{"formula": "Mg2SbCl", "sg": "R3m, rhombohedral", "xc": "PBE+D3(BJ)", "formation energy [eV per atom]": -0.72}
{"formula": "w-BN", "case": "(0001)-plane biaxial strain: -0.75%", "expt.": "unstrained BN (F-43m): volume 5.91 Å³/atom (diffraction)", "xc": "PET-OMat-S (machine-learned potential)", "volume [Å³ per atom]": 5.9}
{"formula": "Sn3Sb5", "sg": "P4mm, tetragonal", "xc": "DFT (PBE)", "density of states within about 0.2 eV of the Fermi level [states/eV per atom]": 0.277}
{"formula": "1T-TaS2", "sg": "P-3m1", "xc": "DFT-LDA", "lowest optical phonon at the zone centre (negative if imaginary) [cm⁻¹]": 231.8}
{"formula": "H2SnMoO6", "sg": "R-3, rhombohedral", "xc": "DFT (PBE)", "formation energy [eV per atom]": -1.24}
{"formula": "Sn3GeO8", "sg": "R-3", "xc": "DFT (r2SCAN)", "calculated smallest direct gap [eV]": 1.182}
{"formula": "WHfCAl", "sg": "R3m", "case": "on the lattice of WTiCAl", "xc": "DFT (r2SCAN)", "density of states within about 0.2 eV of the Fermi level [states/eV per atom]": 0.471, "mean Fermi velocity [10⁵ m/s]": 3.981}
{"formula": "Ti5CN4", "sg": "R-3m, rhombohedral", "case": "(11-20)-plane biaxial strain: -1%", "xc": "DFT (PBEsol)", "lattice constant a [Å]": 2.968, "lattice constant c [Å]": 36.25, "density [g/cm³]": 5.492, "mean distance to the nearest neighbour [Å]": 2.086, "shortest distance from C to its first shell of neighbours [Å]": 2.094, "longest distance from C to its first shell of neighbours [Å]": 2.108}
{"formula": "CoNi2Si6", "sg": "Immm, orthorhombic", "case": "uniaxial [010] strain of -1%", "xc": "PET-MAD-S 1.6 (machine-learned potential)", "energy relative to the unstrained cell [meV/atom]": 0.696, "uniaxial stress, positive in tension [GPa]": -1.799}
{"formula": "ScZr3Si4", "sg": "Imm2, orthorhombic", "case": "(001)-plane biaxial strain: +2%", "xc": "DFT (PBE)", "density of states within about 0.2 eV of the Fermi level [states/eV per atom]": 0.493, "energy relative to the unstrained cell [meV/atom]": 11.86, "mean in-plane stress, positive in tension [GPa]": 5.306}
{"formula": "Zr2N2S", "sg": "P6_3/mmc, hexagonal", "case": "uniaxial [1-100] strain of +1.5%", "expt.": "unstrained Zr2N2S (P63/mmc): a = 3.611, c = 12.818 Å (diffraction)", "xc": "DFT-LDA", "lattice constant a [Å]": 3.606, "lattice constant c [Å]": 12.58, "density [g/cm³]": 5.749, "mean distance to the nearest neighbour [Å]": 2.242, "shortest distance from Zr to its first shell of neighbours [Å]": 2.111, "longest distance from Zr to its first shell of neighbours [Å]": 2.154}
{"formula": "Ti3MoSe8", "sg": "P-6m2, hexagonal", "xc": "GFN1-xTB (tight binding)", "remark": "doubtful: it relaxed to a cell whose proportions differ from the given one's by over 8%", "density of states within about 0.4 eV of the Fermi level [states/eV per atom]": 0.827}
{"formula": "CrAlO2Cl2", "sg": "Pmm2, orthorhombic", "case": "uniaxial [010] strain of +1.5%", "xc": "rev-vdW-DF2", "net magnetic moment [μB per atom]": 0.50}
{"formula": "α-quartz SiO2", "sg": "P3221", "case": "+1% biaxial strain in the (0001) plane, other dimensions held", "expt.": "unstrained SiO2 (quartz, P3121): band gap 9.0 eV (approximate)", "xc": "DFT (r2SCAN)", "calculated band gap [eV]": 6.51}
{"formula": "CsW2CrO7", "sg": "P2_1, monoclinic", "xc": "PBE+U", "net magnetic moment [μB per atom]": 0.46}
{"formula": "MnAu", "sg": "Pm-3m, cubic", "case": "uniaxial [001] strain of -0.5%", "xc": "DFT (PBE)", "volume [Å³ per atom]": 16.4}